First-principles data

formula & symmetry & system & functional & remark & result & observed \\
\hline
PbSn$_2$O$_3$ & P4/nmm & - & rev-vdW-DF2 & - & lattice parameter a 3.899 angstrom; unit-cell parameter c 14.88 angstrom; density 7.234 g/cc; average nearest-neighbour interatomic distance 2.267 angstrom; distance from oxygen to the closest atom in its first coordination shell 2.257 angstrom; d$_{max}$ from O to its first coordination shell 2.314 angstrom & - \\
Ag$_2$ScAlO$_4$ & P$\bar{3}$m1 & - & DFT (PBE) & - & lowest zone-center optical phonon frequency (negative if imaginary) 45.13 cm-1; relative permittivity ε$_r$ (electronic contribution, averaged over directions) 5.851; zero-frequency electronic refractive index (directional average) 2.419; Δn (n$_e$ − n$_o$) -0.081 & - \\
Mo$_2$SSe$_2$Te & P3m1 & - & TASK & - & calculated band-gap energy 0.48 eV & - \\
Ba$_2$ZrTiO$_6$ & P4/mmm & (110) plane strained biaxially by -2% & DFT (r2SCAN) & - & strain energy 13.57 meV/atom; mean in-plane stress (negative in compression) -7.875 GPa & - \\
BAlAsSb & P3m1 & at p = 4 GPa & DFT (PBEsol) & - & volume 19.6 Å^3/atom & - \\
Pd2Ni2SiGe3 & Pm & +3.6% biaxial strain in the (001) plane, other dimensions held & DFT (PBEsol) & - & electronic DOS in a window of about ±0.2 eV centered on the Fermi energy 0.312 states/eV per atom; strain energy 35.10 meV/atom; mean in-plane stress (negative in compression) 9.888 GPa & - \\
tantalum(V) oxide & Cmmm & - & DFT (PBEsol) & without LO-TO splitting & highest phonon wavenumber at q = 0 (without LO–TO splitting) 855 cm-1 & - \\
LiSrGaP$_2$ & I$\bar{4}$m2 & +2% [110] uniaxial strain & DFT (PBEsol) & without LO-TO splitting & highest phonon wavenumber at q = 0 (without LO–TO splitting) 448 cm-1 & - \\
Hg$_4$Ga$_4$SSe$_7$ & P3m1 & at p = 2 GPa & rev-vdW-DF2 & - & calculated band-gap energy 0.00 eV & - \\
Zr$_3$Fe$_6$Sn$_2$C & P$\bar{3}$m1 & - & SevenNet-l3i5 (machine-learned potential) & without LO-TO splitting & highest phonon wavenumber at q = 0 (without LO–TO splitting) 815 cm-1 & - \\
aluminium arsenide & - & -1.2% [001] uniaxial strain & SCAN & - & volume 22.7 Å^3/atom & unstrained AlAs (F-43m): volume = 22.67 Å³/atom (diffraction) \\
Al$_7$N$_2$P$_3$As$_2$ & Cm & at p = 1.5 GPa & DFT (PBEsol) & - & lattice parameter a 12.10 angstrom; unit-cell parameter b 3.673 angstrom; unit-cell parameter c 10.86 angstrom; density 3.170 g/cc; average nearest-neighbour interatomic distance 2.164 angstrom; distance from aluminum to the closest atom in its first coordination shell 1.903 angstrom & - \\